Computed values

According to PBE0@PBE, the monoclinic aluminum orthotantalate (001) surface (C2/m, #12) (18.5 Å film) has a conduction band minimum below the vacuum level of 2.08 eV.
According to DFT (PBEsol), a Fe dopant on a Co site (Fe(Co)) in hexagonal cobalt monotelluride (P6_3/mmc, #194) (25% Fe) (remark: doubtful) has an a-axis length of 3.836 Å, a c-axis length of 5.228 Å, a ⟨d⟩ from the doped site to its 8 NNs of 2.575 Å and a relative change in mean atomic volume of -0.315 %.
When undoped SrTaNO2 (perovskite, I4/mcm) is measured, the optical gap is 2.1 eV (powder, from absorption onset wavelength, diffuse reflectance). According to DFT (PBE), La substituting for Sr (site 1 of 2) in SrTaNO2 (C2/m) (1 in 8) has a computed maximum bandgap in the neighbourhood of the Fermi energy of 1.338 eV and a computed occupied-unoccupied gap of 0.000 eV.
Experimentally, bulk SiO2 (P42/mnm) has an optical gap of 8.75 eV (single crystal, 290 K, optical absorption threshold). According to HSEsol, the (100) surface of stishovite (SiO2) (P42/mnm) (14.7 Å film) has a computed bandgap energy of 6.48 eV.
According to r2SCAN meta-GGA, neutral antisite Cu on the Al sublattice (Cu(Al)) in gamma′-Cu3Al (32-atom cell) has a density of states within about 0.4 eV of the Fermi energy of 0.292 states/eV per atom.
At the PBEsol+D3(BJ)-ATM level, cubic ordered Zn0.25Hg0.75Te (P-43m, #215) (remark: doubtful: the k-mesh, or the interpolation on it, may be too coarse) shows a VRH shear modulus G of 14.08 GPa, an isotropic Young's modulus in the Voigt–Reuss–Hill (VRH) scheme of 38.55 GPa, a VRH Poisson's ratio of 0.369, a longitudinal wave speed cL in a polycrystal of 2.962 km s⁻¹, a polycrystalline transverse sound velocity of 1.351 km s⁻¹ and a Debye temperature from elastic constants of 143.3 K.
At the DFT (PBE) level, In substituting for Sn in Ba2SnTiO6 (Fm-3m) (1 in 4) (remark: doubtful) shows a net spin magnetisation per cell of 0.269 μB and a maximum local spin moment of 0.015 μB.
When TaS2 (P63/mmc) is measured, the work function is 5.6 eV. According to vdW-DF-cx, a freestanding sheet of rhombohedral tantalum disulphide (R-3m, #166) (4 layers) has a work function Φ of 5.16 eV.
At the rev-vdW-DF2 level, a neutral missing Nb atom (v(Nb)) in rhombohedral ScNbC2 (R-3m, #166) (under -0.5% of biaxial strain in the (0001) plane ({111} on the underlying cubic axes), 28-atom cell, from the pure elements) (remark: doubtful: it includes the strain energy of another functional's geometry) shows a formation energy E_f of 9.24 eV.
According to DFT-LDA, tetragonal CsCdIBr2 (P4/mmm, #123) has an atomic volume of 34.6 Å3/atom.
According to DFT (PBEsol), the tetragonal IrRu2NiGe2 (001) surface (P-4m2, #115) (18.7 Å film) has a work function Φ of 4.67 eV.
According to DFT (PBE), triclinic ordered BaSe1.5S0.5 (P1, #1) (remark: doubtful) has a conduction-band effective mass of 0.22 m_e.
In the lab, TiSi2 (Fddd) shows a work function of 3.95 eV. At the DFT (PBE) level, the C54 titanium disilicide (001) surface (Fddd, #70) (10.7 Å film) shows a work function Φ of 3.68 eV.
At the EAM (force field) level, tetragonal Fe2CoAl (P4/mmm, #123) (remark: doubtful: it relaxed to a cell whose proportions differ from the given one's by over 8%; without LO-TO splitting) shows a highest-frequency Γ mode without LO–TO splitting of 297 cm-1.
At the PET-OMat-S (machine-learned potential) level, CoCu (P2/m) shows a minimum optical phonon frequency ω_min at the Γ point (imaginary modes negative) of 99.48 cm-1.
At the DFT (PBEsol) level, tetragonal MnFePdNi (P4mm, #99) shows an incompressibility of 177 GPa.